Computed values

We ran PBEsol on WNi₇ in P-6m2 and found that its cell volume per atom is 11.0 Å³ per atom.
When Y₃Sc₃RhPbSi in P-6 (-3.6% equibiaxial strain in (0001)) is calculated with vdW-DF3-opt2, the cell volume per atom is 22.7 Å³ per atom.
When Ba2CuSi2O7 (P-421m) at ambient pressure is measured, the volume is 15.19 Å³/atom (diffraction). We ran SevenNet-l3i5 (machine-learned potential) on Ba₂CuSi₂O₇ in P-42₁m (P = 2 GPa) and found that its cell volume per atom is 15.4 Å³ per atom.
When SrCuMnGe₂ in I-4m2 is calculated with r2SCAN, the cell volume per atom is 19.4 Å³ per atom.
We ran PBEsol on CuGaSnSe₄ in Imma and found that its cell volume per atom is 22.3 Å³ per atom.
When Ti₂Cu₂Co₂ZnAl in P-4m2 is calculated with r2SCAN+rVV10, the cell volume per atom is 12.5 Å³ per atom.
When InAuSb in F-43m is calculated with HSE06, the cell volume per atom is 25.2 Å³ per atom.
We ran PET-OMat-S (machine-learned potential) on Zr₄HfTaMo₂C₈ in C2/m (-1% equibiaxial strain in (001)) and found that its cell volume per atom is 11.8 Å³ per atom.